{"formula": "Ga5Si", "sg": "P-62m, No. 189", "xc": "r²SCAN", "calculated bandgap [eV]": 0.00}
{"formula": "BaSn2S3", "sg": "I4/mmm, No. 139", "xc": "HSE", "ΔHf [eV per atom]": -0.95}
{"formula": "Bi2O2Te", "sg": "I4/mmm, No. 139", "case": "+1.6% (110) biaxial strain", "xc": "GGA-PBEsol", "calculated bandgap [eV]": 0.00}
{"formula": "K2YBiSe2S2", "sg": "P2/m, No. 10", "xc": "mBEEF", "mean atomic volume [Å³ per atom]": 28.6}
{"formula": "Ti2Pd2GeSi", "sg": "R3m", "xc": "HSE", "calculated bandgap [eV]": 1.04}
{"formula": "alpha-Sn", "xc": "HSE", "mean atomic volume [Å³ per atom]": 35.2, "experiment": "volume 34.19 Å³/atom (diffraction)"}
{"formula": "B3N2As", "sg": "C222", "case": "on the lattice of B3N2P", "xc": "GW (G0W0 from r2SCAN)", "calculated direct gap Eg,dir [eV]": 1.620}
{"formula": "PdPbF6", "sg": "R-3, No. 148", "case": "+1% (0001) biaxial strain", "xc": "GGA-PBEsol", "εs": 9.6}
{"formula": "YTi2Ir2", "sg": "Fmmm, No. 69", "xc": "HSE", "mean atomic volume [Å³ per atom]": 19.1}
{"formula": "Pb2CdO2I2", "sg": "C2/m", "xc": "r2SCAN+rVV10", "mean interatomic distance between iodine and its 2 nearest neighbouring atoms [Å]": 3.065}
{"formula": "FrPtCl5F", "sg": "Cm, No. 8", "xc": "HSE", "ΔHf [eV per atom]": -0.92}
{"formula": "macedonite (PbTiO3)", "xc": "HSE", "calculated bandgap [eV]": 2.98}